We ran r2SCAN+U with independent particles and HSE06's gap on La2FeGaO6 (P21/c) (gap: HSE06, wavelength: 589, thickness: 500) and found that its spread of the onset of absorption between polarisations is 0.04 eV, its absorption coefficient at 589 nm is 0.00 per μm, its limiting solar efficiency of a film 500 nm thick is 0.2 %, its electronic permittivity by independent particles is 4.58 and its Abbe number is 26.9. We ran r2SCAN with independent particles and HSE06's gap on BaTe3 (P-421m) (gap: HSE06, wavelength: 589, thickness: 500) and found that its spread of the onset of absorption between polarisations is 0.18 eV, its absorption coefficient at 589 nm is 7.19 per μm, its limiting solar efficiency of a film 500 nm thick is 24.4 % and its electronic permittivity by independent particles is 10.36. We ran r2SCAN with independent particles and HSE06's gap on MoCa2O5 (C2) (gap: HSE06, wavelength: 589, thickness: 500) and found that its spread of the onset of absorption between polarisations is 0.28 eV, its absorption coefficient at 589 nm is 0.00 per μm, its limiting solar efficiency of a film 500 nm thick is 0.0 %, its electronic permittivity by independent particles is 3.84 and its Abbe number is 24.1. We ran r2SCAN with independent particles and HSE06's gap on orthorhombic InAgS2 (gap: HSE06, wavelength: 589, thickness: 500) and found that its spread of the onset of absorption between polarisations is 0.08 eV, its absorption coefficient at 589 nm is 5.39 per μm, its limiting solar efficiency of a film 500 nm thick is 28.2 % and its electronic permittivity by independent particles is 5.98. We ran r2SCAN with independent particles and HSE06's gap on Sr6N3Cl2F (P-3m1) (gap: HSE06, wavelength: 589, thickness: 500) and found that its spread of the onset of absorption between polarisations is 0.03 eV, its absorption coefficient at 589 nm is 0.00 per μm, its limiting solar efficiency of a film 500 nm thick is 4.5 %, its electronic permittivity by independent particles is 4.19 and its Abbe number is 10.8. When Cu4Al4TeO32S7 (Cm) (gap: own, wavelength: 589, thickness: 500) is calculated with r2SCAN with independent particles and r2SCANh's gap, the spread of the onset of absorption between polarisations is 0.47 eV, the absorption coefficient at 589 nm is 2.01 per μm, the limiting solar efficiency of a film 500 nm thick is 12.6 % and the electronic permittivity by independent particles is 2.82. When PtBa2O3 (Imm2) (gap: HSE06, wavelength: 589, thickness: 500) is calculated with r2SCAN with independent particles and HSE06's gap, the spread of the onset of absorption between polarisations is 0.59 eV, the absorption coefficient at 589 nm is 0.36 per μm, the limiting solar efficiency of a film 500 nm thick is 13.2 % and the electronic permittivity by independent particles is 5.19. We ran r2SCAN with independent particles and HSE06's gap on rock-salt SrO (Fm-3m) (gap: HSE06, wavelength: 589, thickness: 500) and found that its spread of the onset of absorption between polarisations is 0.00 eV, its absorption coefficient at 589 nm is 0.00 per μm, its limiting solar efficiency of a film 500 nm thick is 0.0 %, its electronic permittivity by independent particles is 3.33 and its Abbe number is 36.8. Experimentally, SrO (Fm-3m) has an electronic permittivity of 3.46. We ran r2SCAN with independent particles and HSE06's gap on Ga2InTe3 (C2/m) (gap: HSE06, wavelength: 589, thickness: 500) and found that its spread of the onset of absorption between polarisations is 0.49 eV, its absorption coefficient at 589 nm is 4.49 per μm, its limiting solar efficiency of a film 500 nm thick is 25.8 % and its electronic permittivity by independent particles is 8.97. We ran r2SCAN with independent particles and HSE06's gap on Al2Sr3P4 (C2/c) (gap: HSE06, wavelength: 589, thickness: 500) and found that its spread of the onset of absorption between polarisations is 0.24 eV, its absorption coefficient at 589 nm is 0.08 per μm, its limiting solar efficiency of a film 500 nm thick is 10.8 % and its electronic permittivity by independent particles is 7.34. When monoclinic ZrO2 (P21/c) (gap: HSE06, wavelength: 589, thickness: 500) is calculated with r2SCAN with independent particles and HSE06's gap, the spread of the onset of absorption between polarisations is 0.56 eV, the absorption coefficient at 589 nm is 0.00 per μm, the limiting solar efficiency of a film 500 nm thick is 0.0 %, the electronic permittivity by independent particles is 4.47 and the Abbe number is 39.4. Experiment gives ZrO2 (phase not stated) an electronic permittivity of 4.8 (refractive index squared).